Compound	Symmetry	System	Functional	Remark	Result	measured
Sc3SeS2	Immm	interstitial O	r2SCAN meta-GGA	-	binding energy of an extra oxygen atom to the host lattice 3.60 eV; volume change on inserting one O atom 18.4 Å^3; Δμ$_{tot}$ of the cell upon incorporation of a single O atom 0.00 Bohr magnetons	-
Li2GeS3	P61	-	DD-RSH-CAM with spin-orbit coupling	-	calculated DD-RSH-CAM minimum direct gap minus fundamental gap 0.00 eV	-
YVO4	I41/amd	-	r²SCAN+U	-	elongation of the Wulff shape 1.72; equilibrium crystal shape (ECS) flatness 1; area fraction of the dominant facet family in the Wulff shape 65 %; Wulff-shape surface energy Σγ_hkl A$_{hkl}$/ΣA_hkl 0.79 J m⁻²; 5 nm particle formation energy -3.129 eV per atom; sphericity of the Wulff shape 0.84	-
SrBe$_{3}$O$_{4}$	P-62c	-	r²SCAN+rVV10	-	magnetic moment per atom 0.00 Bohr magnetons per atom	-
CeMo$_{2}$Si$_{2}$C	P4/mmm	-	DFT (PBEsol)	-	cell volume per atom 15.4 Å^3/atom	-
HgPdP$_{2}$O$_{7}$	C2/c	-	HSE06 hybrid DFT	-	calculated minimum direct energy gap 3.50 eV; calculated energy gap including spin-orbit interaction 3.39 eV	-
Ni$_{7}$PdSi$_{8}$	P-1	(11-2)-oriented surface, spin polarization neglected	r2SCAN meta-GGA	-	work function 5.08 eV	-
SrBrCl	F-43m	-	an estimate of Ce³⁺'s light (r²SCAN+U ΔSCF and a learned potential's force constants, scaled to measurement)	-	estimated E$_{em}$ (Ce³⁺, 5d→4f) 3.54 eV	-
Ce2Ru3Ir3B4	P6/mmm	(10-11) surface	r2SCAN meta-GGA	-	γ$_{surf}$ 2.22 J m⁻²	-
CePd2Ge2	I4/mmm	-	r2SCAN meta-GGA	-	heat of formation -0.84 eV per atom	-
TlNd$_{3}$Te$_{2}$	Pnma	-	r2SCAN meta-GGA	-	heat of formation -1.34 eV per atom	-
Ti3Te2	I4/mmm	-	r2SCAN meta-GGA	-	heat of formation -0.63 eV per atom	-
Sr$_{3}$Fe$_{3}$SbSi$_{2}$O$_{14}$	P321	-	HSE06 hybrid DFT	the magnetic order is undecided	maximum local moment m$_{max}$ 3.85 Bohr magnetons; magnetization 0.19 T; energy advantage of parallel spin alignment over the best alternative arrangement -13 meV per magnetic atom	ordered moment = 4.31 μB (for Fe, 1.8 K, neutron powder diffraction)
CaNi$_{3}$Al$_{2}$	Cmmm	(010)-oriented surface, sites: 2	RPA, on RPBE's structures	-	RPA adsorption energy of CO -1.56 eV	-
rocksalt BaTe	-	-	r²SCAN+rVV10	-	density 5.10 g/cc; energy relative to competing phases -314 meV/atom; E$_{coh}$ 4.48 eV per atom	density = 5.13 g/cm³ (298 K), cohesive energy = 707 kJ/mol (heats of formation)
FeIr$_{4}$	I4/m	(120)-oriented surface	r2SCAN meta-GGA	-	work function 4.76 eV	-
Zn$_{32}$O$_{15}$Se$_{16}$S	I-4	-	r²SCANh	-	calculated energy gap including spin-orbit interaction 1.65 eV; density 5.66 g/cc; energy relative to competing phases 107 meV/atom	-
CaAg3Ga2	Cmmm	-	r2SCAN meta-GGA	-	magnetic moment per atom 0.00 Bohr magnetons per atom	-
BiS$_{2}$	C2/m	zirconium incorporated on the bismuth sublattice	the study of a defect (r²SCAN+rVV10, against HSE06's band edges)	-	ΔH$_{f}$ of the defect at E$_{F}$ = E$_{VBM}$ + E$_{g}$/2 in its most favorable growth limit 1.26 eV	-
B2 RuGa	Pm-3m	-	r2SCAN meta-GGA	-	shear modulus G 103 GPa; Young modulus 269 GPa	-
LiMgGaF$_{6}$	P4$_{2}$nm	gap: HSE06, wavelength: 589, thickness: 500	r²SCAN+rVV10 with independent particles and HSE06's gap, where absorption reaches 1 per μm	0.36 eV above the gap	absorption onset (α = 1 μm⁻¹) 9.19 eV	-
beta-Rh$_{2}$As	-	chlorine interstitial defect	r2SCAN meta-GGA	-	binding energy of an extra chlorine atom to the host lattice -3.56 eV; volume change on inserting one Cl atom 34.2 Å^3; Δμ$_{tot}$ of the cell upon incorporation of a single Cl atom 0.00 Bohr magnetons	-
CuAu-ordered InGaP$_{2}$	-	(112)-oriented surface	r2SCAN meta-GGA	-	γ$_{surf}$ 0.77 J m⁻²	-
Bi$_{4}$P$_{3}$Te	Pm	(101)-oriented surface	r2SCAN meta-GGA	-	γ$_{surf}$ 0.22 J m⁻²	-